{"formula": "Ta3Au", "sg": "No. 123", "xc": "SevenNet-0 (machine-learned potential)", "remark": "doubtful: it relaxed to a cell whose proportions differ from the given one's by over 8%", "mean atomic volume [Å³/atom]": 18.2, "experiment": "Ta3Au (Pm-3n): volume = 17.78 Å³/atom (diffraction)"}
{"formula": "PbSnSSe", "sg": "No. 10", "xc": "DFT (LDA)", "mean atomic volume [Å³/atom]": 25.8}
{"formula": "Na2HgTe2", "sg": "I4/mmm", "xc": "DFT (LDA)", "mean atomic volume [Å³/atom]": 33.7}
{"formula": "ordered Mg0.5Cd0.25Zn0.25O", "sg": "No. 166", "xc": "DFT (r2SCAN)", "mean atomic volume [Å³/atom]": 10.3}
{"formula": "HfPbSe3Te", "sg": "No. 156", "case": "(0001) in-plane biaxial strain of +2.4%", "xc": "rVV10", "mean atomic volume [Å³/atom]": 29.4}
{"formula": "TiNbAl2", "sg": "No. 123", "xc": "PET-OMat-S (machine-learned potential)", "mean atomic volume [Å³/atom]": 16.5}
{"formula": "Y2Fe4Si3Ge", "sg": "Amm2", "case": "+1.2% biaxial strain in the (001) plane", "xc": "DFT (r2SCAN)", "mean atomic volume [Å³/atom]": 15.2}
{"formula": "ordered Ta1.5Nb0.5Mo", "sg": "No. 123", "xc": "DFT (PBEsol)", "mean atomic volume [Å³/atom]": 16.7}
{"formula": "ZrW2O8", "sg": "No. 164", "xc": "vdW-DF-cx+U", "mean atomic volume [Å³/atom]": 16.2, "experiment": "ZrW2O8 (P213): volume = 17.44 Å³/atom (diffraction)"}
{"formula": "ordered In0.5Ga0.5Bi", "sg": "No. 156", "xc": "DFT (PBEsol)", "mean atomic volume [Å³/atom]": 34.8}
{"formula": "ordered SrZr0.5Ti0.5O3", "sg": "No. 6", "xc": "r2SCAN+D3(BJ)-ATM", "mean atomic volume [Å³/atom]": 17.3}
{"formula": "LiMoOsGa", "sg": "F-43m", "xc": "r2SCAN+SOC", "mean atomic volume [Å³/atom]": 13.7}